The (103) facet of Sr-Au-Al compound SrAu$_2$Al$_5$ (No. 71) was studied in r²SCAN, where its DFT-r2SCAN adsorption energy of atomic fluorine equals -2.267 eV.
Within r²SCAN, yttrium tantalum germanide (Y$_2$Ta$_3$Ge$_4$) (No. 62) is found to have a B$_0$ of 143 GPa.
Within r²SCAN, HfNbO₄ (I4₁md) is found to have a fully quasi-harmonic mean linear thermal expansivity at room temperature computed with r2SCAN of 0.1 10⁻⁶/K and a fraction of the positive contribution to thermal expansion canceled by modes with negative Grüneisen parameters at room temperature (r2SCAN) of 93 %.
The (001) facet of zirconium niobium boride (ZrNbB$_2$) (No. 38) was studied in r²SCAN (remark: on the Nb side of (001), next to Nb), where its H$_2$ dissociated-state energy with the fragments next to each other (r2SCAN meta-GGA) equals -1.75 eV.
Within r²SCAN, YHf2N3 (P63/mmc) is found to have a ρ of 10.70 g cm⁻³, an energy above the convex hull of competing phases of 121 meV/atom, an E$_{coh}$ of 7.04 eV per atom and a DOS at the Fermi level of 0.24 per eV per atom.
Within HSE, Ag1 Al8 Ga2 S16 Tl1 (No. 119) is found to have a calculated E$_{gap}$ with SO coupling of 2.94 eV, a ρ of 2.97 g cm⁻³ and an energy above the convex hull of competing phases of 54 meV/atom.
Within r²SCAN, NaCN$_2$H (No. 57) (species: NH3) is found to have a reaction energy for NH$_3$ evolution of 0.50 eV per molecule and a first-stage gravimetric NH$_3$ release capacity of 8.9 %.
Within HSE, barium strontium vanadium oxide (BaSr$_2$V$_2$O$_8$) (No. 166) is found to have a calculated E$_{gap}$ of 5.3 eV.
cadmium beryllium sulfide (Cd$_4$BeS$_5$) (No. 82) was studied in r²SCAN, where its ρ equals 4.54 g cm⁻³, its energy above the convex hull of competing phases equals 25 meV/atom and its E$_{coh}$ equals 3.15 eV per atom.
Within r²SCAN, the Na-Ni-Cu compound NaNi$_{47}$Cu$_{16}$ (No. 139) is found to have a site magnetic moment (max.) of 0.70 μ_B, a net magnetization of 0.46 T, a magnitude of the spin polarisation P at the Fermi energy of 62 % and an energetic preference for ferromagnetism over the lowest-lying alternative ordering of 17 meV per magnetic atom.
the Lu-Cu-Sn compound LuCuSn (No. 186) was studied in r²SCAN, where its V/N equals 20 Å³ per atom.
LiTi2O4 (C2/m) was studied in r²SCAN, where its formation enthalpy equals -3.1 eV per atom.
Within GGA-PBEsol, the Ti-Au-Be compound Ti$_2$AuBe$_2$ (No. 127) is found to have a ρ of 7.99 g cm⁻³, an energy above the convex hull of competing phases of -54 meV/atom and a DOS at the Fermi level of 0.47 per eV per atom.
Zn3Se2S (Cc) was studied in HSE, where its V/N equals 22 Å³ per atom.
The (40$\bar{1}$) facet of S2 Se1 Sn1 Tl2 (No. 12) was studied in r²SCAN, where its specific surface energy equals 0.2 J m⁻².
Within G0W0 with spin-orbit coupling, defect chalcopyrite HgIn$_2$Se$_4$ is found to have a calculated E$_{gap}$ of 1.5 eV. In experiments on it, the band gap is 1.58 eV (experimental column of Table 2).
The (001) facet of Ir2 O6 Sb1 (No. 12) was studied in r2SCAN+rVV10, where its specific surface energy equals 0.8 J m⁻².
Within r²SCAN, Sc3Ru2Zn (P4/mmm) is found to have a modulus of rigidity (G) of 52 GPa and a Young's modulus E of 136 GPa.
Within r²SCAN, ordered Zr$_{0.5}$Ti$_{0.5}$ (No. 51) is found to have a ρ of 5.67 g cm⁻³, an E$_{coh}$ of 5.14 eV per atom and a DOS at the Fermi level of 0.905 per eV per atom.
the Sc-W-Os compound ScWOs (No. 74) was studied in r2SCAN+rVV10, where its formation enthalpy equals -0.2 eV per atom.
Within r2SCAN+rVV10, F2 Na5 P1 S4 (No. 38) is found to have a V/N of 19 Å³ per atom.
Within r²SCAN, neutral Vac$_\text{N}$ in Ge1 In2 N4 Zn1 (No. 121) (N-rich chemical potentials) is found to have a formation enthalpy of 1.1 eV.
Within HSE, lanthanum neodymium hafnium oxide (La$_3$NdHf$_4$O$_{14}$) (No. 166) (remark: 4f levels left out) is found to have a calculated min. direct gap of 5.85 eV.
Interstitial H in Zr5C3N2 (R-3m) was studied in r²SCAN, where its binding energy E$_b$ of one inserted H atom equals -1.06 eV, its partial atomic volume of a single added H atom equals 2.3 Å³ and its net spin moment change of the simulation cell after inserting one hydrogen atom equals 0.00 μ_B.
Ca3 Cr1 Ni4 O32 S8 (No. 2) was studied in r2SCAN+U, where its calculated E$_{gap}$ equals 1.9 eV.
Within r2SCAN+rVV10, the (110) facet of ordered In$_{0.75}$Al$_{0.25}$P (No. 121) is found to have a semi-local DFT ionization potential (IP) of 5.57 eV and a semilocal electron affinity χ = E$_{vac}$ − E$_C$ of 3.88 eV.
the Pd-In compound Pd$_7$In$_3$ (No. 12) was studied in r²SCAN, where its modulus of rigidity (G) equals 49 GPa and its Young's modulus E equals 133 GPa.
Within the study of adsorption in HSE06 (starting from r2SCAN+rVV10's structures), the (0001) surface of BiCuP2Se6 (R-3) is found to have an energy of hydrogen adsorption with the Heyd–Scuseria–Ernzerhof (HSE06) functional of 1.17 eV.
cobalt rhodium oxide (CoRh$_2$O$_4$) (No. 227) was studied in r²SCAN, where its B$_0$ equals 203 GPa.
Within r²SCAN, He$_\text{i}$ in L12 HfAl$_3$ (remark: in a cell of 16 atoms) is found to have a binding energy E$_b$ of one inserted He atom of -2.80 eV and a partial atomic volume of a single added He atom of 7.6 Å³.
silver zinc aluminum selenide (AgZn$_2$AlSe$_4$) (No. 121) was studied in HSE, where its calculated E$_{gap}$ equals 2.2 eV.
Within r²SCAN, the (110) facet of chalcopyrite MgSnAs$_2$ (remark: on (110), next to As and Mg) is found to have a dissociation barrier of adsorbed H$_2$ (r2SCAN) of 1.09 eV, a H$_2$ dissociation barrier starting from the gas-phase molecule at the r2SCAN level of 0.984 eV, a H$_2$ dissociated-state energy with the fragments next to each other (r2SCAN meta-GGA) of 0.77 eV and a r2SCAN saddle-point energy for H$_2$ dissociation of 0.98 eV.